{"compound": "InCu2TlCl6", "space_group": "R-3, No. 148", "system": "point defect Ti_In, 1/4 substitution", "method": "DD-RSH-CAM", "remark": "doubtful", "computed maximum gap around the Fermi energy [eV]": 5.038, "computed HOMO-LUMO energy gap ΔEHL [eV]": 5.038}
{"compound": "thortveitite-type Sc2Ge2O7", "space_group": "C2/m", "system": "Sn substituting for Ge, 1 in 6", "method": "AM05", "computed maximum gap around the Fermi energy [eV]": 4.097, "computed HOMO-LUMO energy gap ΔEHL [eV]": 4.097}
{"compound": "Ag3K2RbSb2", "space_group": "R-3m, No. 166", "method": "mBJ", "computed maximum gap around the Fermi energy [eV]": 1.764, "computed HOMO-LUMO energy gap ΔEHL [eV]": 1.764}
{"compound": "TiCu2Ag2S4", "space_group": "I-42m, No. 121", "system": "point defect Sb_S, 1/16 substitution", "method": "DFT-HSE06", "computed maximum gap around the Fermi energy [eV]": 1.549, "computed HOMO-LUMO energy gap ΔEHL [eV]": 0.000}
{"compound": "SrPbTi2O6", "space_group": "P-1", "system": "neutral Li interstitial, 40-atom cell", "method": "N12", "computed maximum gap around the Fermi energy [eV]": 2.558, "computed HOMO-LUMO energy gap ΔEHL [eV]": 0.000, "experiment": "Pb0.5Sr0.5TiO3 (alloy): optical gap 3.55 eV (film)"}
{"compound": "FeCu2SiSe4", "space_group": "Fmm2, No. 42", "system": "point defect V_Se^× (site 1 of 2), 32-site supercell", "method": "PBE0", "computed maximum gap around the Fermi energy [eV]": 1.677, "computed HOMO-LUMO energy gap ΔEHL [eV]": 1.677, "total magnetic moment per cell [μB]": 0.000, "largest local magnetic moment (spin contribution) [μB]": 3.505}
{"compound": "Al7As4Sb3", "space_group": "Cm, No. 8", "system": "point defect As_Sb^× (site 3 of 3), 28-site supercell", "method": "B1WC", "computed maximum gap around the Fermi energy [eV]": 1.484, "computed HOMO-LUMO energy gap ΔEHL [eV]": 1.484, "experiment": "Al7As4Sb3 (alloy, F-43m): band gap 1.64 eV (film, photocurrent spectrum)"}
{"compound": "Pb7SSe2Te4", "space_group": "P1, No. 1", "system": "point defect As_Te (site 4 of 4), 1/8 substitution", "method": "DFT-HSE06", "computed maximum gap around the Fermi energy [eV]": 0.567, "computed HOMO-LUMO energy gap ΔEHL [eV]": 0.000}